- wurtzite aluminium arsenide (#186): RPBE calculated minimum direct band gap 1.904 eV; vs experiment: AlAs (F-43m): smallest direct gap 3.13 eV
- cadmoselite (cadmium(II) selenide), (10-10) slab, thickness t = 11.2 Å: GGA-PBEsol calculated minimum direct band gap 1.138 eV; vs experiment: bulk CdSe (P63mc): band gap 1.73 eV (bulk)
- hexagonal boron monoarsenide (#194), two-dimensional crystal, 1L nanosheet: rev-vdW-DF2 calculated minimum direct band gap 0.782 eV; vs experiment: bulk BAs (F-43m): smallest direct gap 4.12 eV (298 K, ellipsometry)
- GaAl4As5 (I-4), (100) surface, 18.0 Å film: HSE06 calculated minimum direct band gap 1.238 eV
- Ga2TeSe (Cm), sheet, 2 layers: optB86b-vdW calculated minimum direct band gap 1.402 eV; vs experiment: GaTe0.5Se0.5 (alloy, monoclinic, C2/m): band gap 1.8 eV (nanostructure, photoluminescence)
- trigonal Bi₂Mg₂Sr(11-20) (#164), thickness t = 4.8 Å: HSE06@PBE calculated minimum direct band gap 1.753 eV
- rhombohedral CdMg₄S₅(11-20) (#160), thickness t = 6.1 Å: revTPSS calculated minimum direct band gap 2.904 eV
- 1T-SnSSe, two-dimensional crystal, thickness of 4 layers: PBE+rVV10L calculated minimum direct band gap 0.838 eV
- Cd2Zn3S4Se (R3m), (11-20) surface, 6.0 Å film: LDA calculated minimum direct band gap 2.185 eV
- hafnon (hafnium(IV) silicate), (110) slab, thickness t = 9.3 Å: r²SCAN+D3(BJ)-ATM calculated minimum direct band gap 5.080 eV
- cubic trilithium antimonide(110) (#225), thickness t = 9.2 Å: GLLB-SC calculated minimum direct band gap 2.074 eV; vs experiment: Li3Sb (Fm-3m): smallest direct gap 3.1 eV (film, optical)
- hexagonal tungsten(IV) sulfide (#194), two-dimensional crystal, 1L nanosheet: rev-vdW-DF2 calculated minimum direct band gap 1.894 eV; vs experiment: bulk WS2 (P63/mmc): smallest direct gap 1.98 eV (300 K, A exciton transition energy, exciton binding not added)
- monoclinic Sb₃GaSe₂Te₄ (#8), two-dimensional crystal, thickness of 2 layers: GGA-PBEsol (remark: doubtful: the gap is so narrow that the bands may be crossed or inverted) calculated minimum direct band gap 0.421 eV
- hexagonal ScH₂Cl(11-20) (#191), thickness t = 3.6 Å: GGA-PBE calculated minimum direct band gap 2.466 eV
- pseudobrookite magnesium dititanate(001), thickness t = 14.8 Å: GGA-PBE calculated minimum direct band gap 2.665 eV; vs experiment: bulk MgTi2O5 (pseudobrookite, Cmcm): band gap 3.4 eV
- zinc-blende ZnS (F-43m): HSE06@PBE calculated minimum direct band gap 3.424 eV; vs experiment: band gap 3.6 eV (β, 0 K)
- Cd₂PCl, (11-20) thin film, approximately 9 Å thick, indexed in the unit cell of the ordered structure: r²SCAN+D3(BJ) calculated minimum direct band gap 1.229 eV
- MoSeTe (P-3m1), sheet, 3 layers: HSE06@PBE calculated minimum direct band gap 1.806 eV
- InS (P63/mmc), sheet, 4 layers: RPBE+D3(BJ) calculated minimum direct band gap 1.137 eV; vs experiment: bulk InS (β, orthorhombic): smallest direct gap 2.58 eV
- InGaAlAs3, (100) film, about 8 Å thick ({100} on the underlying tetragonal axes), with Sb for the outermost As: HSE06@PBE calculated minimum direct band gap 1.104 eV
- zinc-blende InP (F-43m), (110) surface, 18.7 Å film: PBE0@PBE calculated minimum direct band gap 2.232 eV; vs experiment: bulk InP (sphalerite, F-43m): band gap 1.3 eV
- monoclinic diarsenic triselenide (#12), two-dimensional crystal, thickness of 2 layers: HSE06@PBE calculated minimum direct band gap 1.245 eV; vs experiment: bulk As2Se3 (phase not stated): smallest direct gap 2.2 eV (single crystal, optical absorption and photoconduction)
- orthorhombic Ge₂SSe (#26), two-dimensional crystal, thickness of 2 layers: rev-vdW-DF2 calculated minimum direct band gap 1.255 eV; vs experiment: bulk Ge2SSe (alloy, Pnma): smallest direct gap 1.38 eV (polarised absorption and photoreflectance)
- hexagonal plumbous bromide (#186), two-dimensional crystal, thickness of 4 layers: rev-vdW-DF2 calculated minimum direct band gap 2.503 eV; vs experiment: bulk PbBr2 (Pnma): band gap 4.23 eV (from exciton spectrum)
- 4H-SnS2 (P63mc): PBE+D3 calculated minimum direct band gap 1.440 eV; vs experiment: SnS2 (P-3m1): smallest direct gap 2.88 eV (optical measurement)
- wurtzite cadmium monoxide(11-20), thickness t = 7.3 Å: GGA-PBEsol calculated minimum direct band gap 0.756 eV; vs experiment: bulk CdO (Fm-3m): smallest direct gap 2.3 eV (approximate)
- Sc2AlIn3N6 (C2/m), (010) surface, 9.5 Å film: GGA-PBE calculated minimum direct band gap 0.688 eV
- monoclinic BiSbSeTe₂ (#12), two-dimensional crystal, 1L nanosheet: r²SCAN+D4 calculated minimum direct band gap 1.269 eV
- monoclinic GeSiO₄(001) (#4), thickness t = 14.3 Å: PBE0@PBE calculated minimum direct band gap 5.286 eV
- SnSiC2 (P63mc), (11-20) surface, 8.4 Å film: PBE0@PBE calculated minimum direct band gap 1.480 eV
- orthorhombic Al₃In₂As₅ (#44): PBE0@PBE calculated minimum direct band gap 2.249 eV
- HgZnS2 (P3m1), (11-20) surface, 5.9 Å film: GGA-PBE calculated minimum direct band gap 1.831 eV